LuPtCu4 (F-43m, No. 216) was studied in DFT (PBE), where its average DOS within approximately ±0.2 eV of the Fermi level equals 0.640 states/eV per atom.
In experiments on RhSi (P21/c), a = 4.589, b = 4.573, c = 5.524 Å (powder, on the paper's own axes). In experiments on RhSi (B20, P213), the density is 8.3 g/cm³. RhSi (P2_1/c, No. 14) was studied in DFT (PBE), where its lattice constant a equals 4.623 angstrom, its cell length b equals 4.607 angstrom, its unit-cell edge length c equals 5.636 angstrom, its density equals 8.003 g/cm^3, its average nearest-neighbor distance ⟨dNN⟩ equals 2.426 angstrom and its conventional unit cell angle β equals 115.1 deg.
Within GFN1-xTB (tight binding), ordered Sn0.25Si0.75 (P-4m2, No. 115) (uniaxial strain ε = +2.25% along [110]) is found to have a frequency of the lowest Γ-point optical mode (negative values denote imaginary frequencies) of 74.15 1/cm.
WMoCSi (Pmm2, No. 25) (+1% biaxial (100) strain at constant perpendicular cell length) was studied in DFT (PBE), where its average DOS within approximately ±0.2 eV of the Fermi level equals 0.497 states/eV per atom, its ⟨vF⟩ equals 3.638 10⁵ m/s, its strain energy per atom equals 3.243 meV per atom and its mean in-plane stress σ∥ (positive = tensile) equals 4.590 GPa.
Within DFT (r2SCAN), Ba2SbPO6 (Fm-3m, No. 225) is found to have a cell volume per atom of 13.3 Å3/atom.
Within DFT (PBEsol), V4C3N (Pm-3m) (on the lattice of Ti4C3N) is found to have an average nearest-neighbor distance ⟨dNN⟩ of 2.138 angstrom and a mean bond length between the V site and its 6 nearest neighbours of 2.138 angstrom.
Within r2SCAN+D4, ordered Cd0.5Hg0.5BrI (Pmm2, No. 25) is found to have a cell volume per atom of 37.3 Å3/atom.
ordered Hf0.75Ti0.25N (Cmmm, No. 65) ((100) biaxial strain, ε = +1%) was studied in DFT (r2SCAN), where its maximum first-shell bond length around hafnium equals 2.251 angstrom and its lattice strain perpendicular to the (100) planes equals -0.651 %.
Within SevenNet-0+D3(BJ) (machine-learned potential), InAlSb2 (R3m) (-3% uniaxial strain along [0001]) is found to have a frequency of the lowest Γ-point optical mode (negative values denote imaginary frequencies) of 45.58 1/cm.
Within DFT (PBE), CuZn4O5 (Imm2, No. 44) (remark: doubtful: the run may have ended in a false, metastable or unconverged electronic or spin state) is found to have an average DOS within approximately ±0.2 eV of the Fermi level of 0.547 states/eV per atom and a largest local spin magnetic moment μ_spin of 0.000 μ_B.
Within MACE-MPA-0 (machine-learned potential), ordered BaZr0.5Ti0.5O3 (P4/mmm, No. 123) (relaxed from P4/mmm) is found to have an E_form of -3.29 eV/atom.
Within PET-OMat-S (machine-learned potential), spinel CdIn2Se4 (uniaxial strain ε = +1.6% along [111]) is found to have a strain energy per atom of 1.477 meV per atom and an axial stress under uniaxial loading (tensile positive) of 1.090 GPa.